First-principles data

We ran SOGGA on the point defect v_Br⁰ (6-fold site) in Rb2GeClBr3 in Immm, no. 71 (periodic cell with 35 atoms) and found that its computed largest energy gap near the Fermi level is 0.806 eV and its computed occupied-unoccupied gap is 0.000 eV.
We ran DFT (r2SCAN) on Au substituting for Zn (site 2 of 2) in MgSnZn2O4 in Cm (1 in 8) and found that its computed largest energy gap near the Fermi level is 0.454 eV and its computed occupied-unoccupied gap is 0.000 eV.
When In4Al2P5Sb in P1, no. 1 is calculated with r2SCAN+rVV10, the computed largest energy gap near the Fermi level is 0.976 eV and the computed occupied-unoccupied gap is 0.976 eV.
When Tl substituting for In (site 1 of 2) in BaIn2O4 in P21/m (1 in 8) is calculated with DFT (LDA), the computed largest energy gap near the Fermi level is 1.746 eV and the computed occupied-unoccupied gap is 1.746 eV. When undoped BaIn2O4 (monoclinic, P21/c) is measured, the band gap is 2.8 eV (powder, diffuse reflectance).
When Cd3Zn2S3Te2 in Cm, no. 8 is calculated with DFT (PBEsol), the computed largest energy gap near the Fermi level is 0.542 eV and the computed occupied-unoccupied gap is 0.542 eV.
We ran hybrid DFT (HSE06) on K substituting for Rb in Cs2RbAlCl6 in Fm-3m (1 in 4) and found that its computed largest energy gap near the Fermi level is 5.990 eV and its computed occupied-unoccupied gap is 5.990 eV.
When the point defect v_Te⁰ (site 2 of 3) in a sheet of Sb6STe8 (periodic cell with 30 atoms) is calculated with hybrid DFT (HSE06), the computed largest energy gap near the Fermi level is 1.108 eV and the computed occupied-unoccupied gap is 1.108 eV.
When a neutral S vacancy (site 7 of 7) in Pb3Bi2S6 in P-1 (44-atom cell) is calculated with r2SCANh, the computed largest energy gap near the Fermi level is 0.879 eV and the computed occupied-unoccupied gap is 0.879 eV.
We ran hybrid DFT (HSE06) on the point defect v_As⁰ (site 4 of 4) in RbCdGeAs2 in P-1, no. 2 (periodic cell with 40 atoms) and found that its computed largest energy gap near the Fermi level is 0.603 eV and its computed occupied-unoccupied gap is 0.000 eV.
When the point defect S_Se in chalcopyrite CGSe in I-42d, no. 122 (1-in-16 replacement) is calculated with hybrid DFT (HSE06), the computed largest energy gap near the Fermi level is 1.403 eV and the computed occupied-unoccupied gap is 1.403 eV. In the lab, undoped CuGaSe2 (chalcopyrite, I-42d) shows a band gap of 1.67 eV (direct).
When NiSnF6 in R-3 is calculated with DD-r2SCANH, the computed largest energy gap near the Fermi level is 8.168 eV, the computed occupied-unoccupied gap is 8.168 eV and the maximum spin magnetic moment on a single atom is 1.852 μ_B.
When the point defect H_O (next to 1 In and 2 Ta) in wolframite indium orthotantalate (6.25% H doping) is calculated with DFT (PBEsol), the computed largest energy gap near the Fermi level is 3.233 eV and the computed occupied-unoccupied gap is 0.000 eV.
When Rh substituting for Lu in LuTaO4 in P2/c (1 in 4) is calculated with CAM-B3LYP, the computed largest energy gap near the Fermi level is 6.956 eV and the computed occupied-unoccupied gap is 6.956 eV.
We ran r2SCAN+D3(BJ) on the point defect Sn_Bi (site 2 of 3) in Bi3SbTe6 in P21/m, no. 11 (1-in-12 replacement) and found that its computed largest energy gap near the Fermi level is 0.510 eV and its computed occupied-unoccupied gap is 0.000 eV.
When a neutral V vacancy in TiVO4 in Pmc21 (24-atom cell) is calculated with ωB97X, the computed largest energy gap near the Fermi level is 8.361 eV, the computed occupied-unoccupied gap is 8.361 eV, the total magnetization of the cell is 1 μ_B and the maximum spin magnetic moment on a single atom is 0.739 μ_B.
When the point defect v_Te⁰ (site 5 of 6) in ordered Hg0.5Zn0.5Te in P1, no. 1 (periodic cell with 24 atoms) is calculated with hybrid DFT (HSE06), the computed largest energy gap near the Fermi level is 1.386 eV and the computed occupied-unoccupied gap is 1.386 eV.